With r2SCAN, we obtain for the (10-10) face of Mg3N2 [P63/mmc, No. 194] an ionization energy of 3.4 eV.
Calculations on MgHfN2 [P3m1] with r2SCAN yield a volume of 12 Å^3/atom.
With r2SCAN, we obtain for Zn2GeO4 [R-3, No. 148] a volume of 13 Å^3/atom. Experiment gives it a volume of 13.41 Å³/atom (diffraction).
Calculations on Pb4Lu2O7 [Iba2, No. 45] with HSE06 yield a calculated energy gap of 3.3 eV.
Calculations on Zn8Se7S [F-43m, No. 216] with a calculation of effective masses (r2SCAN on HSE06's structure, without spin-orbit coupling) yield an electron density-of-states effective mass of 0.14 m₀, a m*_DOS,h of 2.03 m₀, an average hole effective mass of 0.68 m₀, a minimum interband spacing to the next-higher band over near-edge electron states of 1.09 eV, an electron effective mass in the lightest direction of 0.14 m₀ and an effective electron mass mn* in the direction of largest mass of 0.14 m₀.
Calculations on Nd2CuSbSe5 [Pnma] with r2SCAN+rVV10 yield a volume of 24 Å^3/atom.
With r2SCAN+U, we obtain for LiNiCr(PO4)2 [Pmma, No. 51] (temperature: 300) a 4-phonon to total scattering rate ratio τ_4ph⁻¹/τ_tot⁻¹ for heat-carrying modes (phonon BTE, r2SCAN+U, 300 K) of 18.6 % and a r2SCAN+U BTE phonon MFP at 50% thermal conductivity accumulation at 300 K of 37.0 nm.
With r2SCAN+rVV10, we obtain for the (01-15) face of La3BiO2Se [R3m, No. 160] (remark: may be polar) a surface energy of 0.6 J/m^2.
Calculations on ZnGaPS [Pmm2] with r2SCAN yield a calculated energy gap of 1.2 eV.
With r2SCAN+rVV10, we obtain for Mg2PbAs2 [Pnma, No. 62] a modulus of rigidity of 14 GPa and a Young's modulus E of 38 GPa.
With r2SCAN+U, we obtain for Ti2O2Te [P42/nmc] a D_calc of 4.98 g/cc and an energy above the convex hull of competing phases of 56 meV atom⁻¹.
With PBEsol, we obtain for Th4Ru7As6 [Im-3m, No. 229] an incompressibility of 179 GPa.
With r2SCAN, we obtain for the (310) face of Sc15Ru20In4Ga [I4/m, No. 87] a surface energy of 1.9 J/m^2.
With r2SCAN, we obtain for the (112) surface of MoTc2Ge [P42/mmc] a vacuum work function of 4.4 eV.
With r2SCAN, we obtain for Mn2FeGa [Imm2, No. 44] a formation energy from the elements of -0.1 eV atom⁻¹.
Calculations on Ir2OsTe6 [Pnma] (element: Te) with r2SCAN, harmonic yield a lowest zone-center optical phonon frequency from r2SCAN (imaginary modes shown as negative) of 20 cm-1, a r2SCAN maximum zone-center phonon frequency without the nonanalytic correction of 222 cm-1, a softest cell-doubling zone-boundary phonon in r2SCAN (imaginary frequencies given as negative) of 12 cm-1, a r2SCAN most negative phonon frequency (0 if no imaginary modes) of 0 cm-1, an upper limit of the r2SCAN phonon spectrum of 223 cm-1 and an avg. phonon freq. (DFT, r2SCAN) of 147 cm-1.
With PBEsol, we obtain for NbMoCN [Pmm2, No. 25] a formation energy from the elements of -0.7 eV atom⁻¹.
Calculations on the (310) face of dreyerite (BiVO4) with r2SCAN yield a surface energy of 0.5 J/m^2.
Calculations on B4O5N3H7 [P21, No. 4] with HSE06+D3 yield a formation energy from the elements of -1.3 eV atom⁻¹.
Calculations on Zn3GaSbTe3 [Pmm2] with r2SCAN+rVV10 yield a total magnetic moment per atom of 0.0 Bohr magnetons per atom.
With HSE06, we obtain for NaTaW2Si6N12 [P63/mcm, No. 193] a calculated energy gap of 2.3 eV.
With r2SCAN+rVV10, we obtain for Rb2PdBi2 [Cmcm, No. 63] a formation energy from the elements of -0.5 eV atom⁻¹.
With HSE06, we obtain for FeSi-type OsSi [P213, No. 198] a calculated minimum direct band gap of 1.19 eV. Measurements on OsSi (P213) find a band gap of 0.34 eV (cubic FeSi type, 300 K).
Calculations on Zn4Sn3O10 [Pmn21, No. 31] with r2SCAN yield a volume of 12 Å^3/atom.